Calculated properties

Crystal	Symmetry	System	lab value	Functional	Result
PbGaI5	P4/n	-	-	r²SCAN+rVV10	formation energy -0.59 eV/atom
Li9MgB9	Cm	-	-	DFT-r2SCAN	calculated band gap 0.00 eV
B2 HfOs	-	-	-	PBEsol with the coupling to phonons	Sommerfeld coefficient γ 0.79 mJ/(mol K²)
AgPbMgF7	Pnma	-	-	DFT-r2SCAN	formation energy -2.44 eV/atom
ScMoCN	P63mc	-	-	DFT-r2SCAN	magnetic moment 0.00 μB/atom
brucite Mg(OH)2	P-3m1	-	-	DFT-r2SCAN	magnetic moment 0.00 μB/atom
MgScAlO4	R3m	-	-	DFT-r2SCAN	density 3.54 g/cm³; energy above competing phases 54 meV/atom; cohesive energy 6.33 eV/atom
Zr3Ni3Sb4	I-43d	no spin	Zr3Ni3Sb4 (I-43d): volume 18.60 Å³/atom (295 K, diffraction)	DFT-r2SCAN	volume 18.8 Å³/atom